DFT results

## RhCu (Amm2)
SevenNet-l3i5 (machine-learned potential) results
Voigt–Reuss–Hill shear modulus: 42.98 GPa
aggregate Young's modulus Y (VRH): 119.8 GPa
νH: 0.394
aggregate compressional wave velocity VP: 4.821 km s⁻¹
transverse elastic wave velocity in the polycrystal: 2.020 km s⁻¹
θD from elastic constants: 288.4 K

## wurtzite MgTe
SevenNet-0 (machine-learned potential) results
E_f: -0.90 eV atom⁻¹
experiment: formation enthalpy = -208 kJ/mol (wurtzite (B4), 298 K)

## Ca2MgNAs (P4/mmm)
SevenNet-0 (machine-learned potential) results
Voigt–Reuss–Hill shear modulus: 39.93 GPa
aggregate Young's modulus Y (VRH): 101.0 GPa
C11: 119.1 GPa
C12: 37.05 GPa
C13: 46.42 GPa
C33: 154.2 GPa

## HgZnS₂ (Pna2₁)
LDA results
E_f: -0.60 eV atom⁻¹

## SnTe (R-3m), +0.75% biaxial strain in the (0001) plane
optPBE-vdW results
calculated energy gap: 0.00 eV
experiment: unstrained SnTe (Fm-3m): band gap = 0.2 eV

## In₃As₂ (R3̄m)
PBEsol results
remark: without LO-TO splitting
highest optical phonon frequency at Γ: 146 cm⁻¹

## Cd₂ZnSe₂Te (P3m1)
PBEsol results
atomic volume: 28.1 Å^3/atom

## Fe₂CoPtNi₂ (P4mm), -2.4% biaxial strain in the (110) plane
mTASK results
DOS near EF (about ±0.2 eV): 0.748 states/eV per atom
degree of spin polarisation around EF: -65.79 %
largest atomic spin magnetic moment: 3.215 μB

## Sn2HfSiS2Se6 (Cm)
r2SCAN results
remark: doubtful: it includes the strain energy of another functional's geometry
E_f: -0.66 eV atom⁻¹

## NaCuC₂ (P4/mmm), -2% biaxial strain in the (110) plane
PBEsol results
wavenumber of the lowest-lying optical phonon at the Brillouin zone centre (negative if imaginary): 94.60 cm⁻¹

## CdAs₂ (I4₁22), -1.5% uniaxial strain along [110]
r²SCAN+D4 results
calculated lowest direct bandgap: 1.153 eV

## In₄AlP₃Sb₂ (Imm2), at 2 GPa
HSE06 results
wavenumber of the lowest-lying optical phonon at the Brillouin zone centre (negative if imaginary): 34.23 cm⁻¹

## α-SrSiO3 (C2/c), +3.6% biaxial strain in the (001) plane
PBEsol results
remark: doubtful: two programs disagree under PBEsol
elastic strain energy: 11.66 meV atom⁻¹

## Ca₂FeO₂F₂ (I4/mmm)
HSE06 results
C44: 29.37 GPa
largest atomic spin magnetic moment: 3.531 μB
νH: 0.289
aggregate compressional wave velocity VP: 6.854 km s⁻¹
transverse elastic wave velocity in the polycrystal: 3.734 km s⁻¹
θD from elastic constants: 526.2 K

## Cu3SbTe4 (I-42m)
r2SCAN results
E_f: -0.09 eV atom⁻¹

## Cs2AgRhCl6 (P-3m1)
r2SCAN results
wavenumber of the lowest-lying optical phonon at the Brillouin zone centre (negative if imaginary): 39.94 cm⁻¹
average high-frequency dielectric constant: 3.144
n_avg (long-wavelength limit, mean over directions): 1.773

## VRuAgZn (F4̄3m), on the lattice of VRuRhZn
EV93 results
net spin moment: 0.29 μB per atom

## 2H delafossite CuGaO₂
PBEsol results
E_f: -1.38 eV atom⁻¹

## LuScV2O8 (I-4m2)
CHGNet 0.3.0 (machine-learned potential) results
compression modulus: 135 GPa

## K₂GaO₂F (P3̄m1)
BEEF-vdW results
electron effective mass m*: 0.42 mₑ

## Sc₄S (R3̄m), at 1 GPa
MACE-MPA-0 (machine-learned potential) results
remark: without LO-TO splitting
highest optical phonon frequency at Γ: 330 cm⁻¹

## Ba₂IBr₃ (P4̄m2)
DD-PBE0 results
calculated energy gap: 6.29 eV

## NbVN2 (Pmm2), 2 + 2 superlattice
PBEsol results
DOS near EF (about ±0.4 eV): 0.211 states/eV per atom

## GaNbO₄ (C2/m), +1.5% biaxial strain in the (010) plane
r2SCAN results
calculated energy gap: 4.05 eV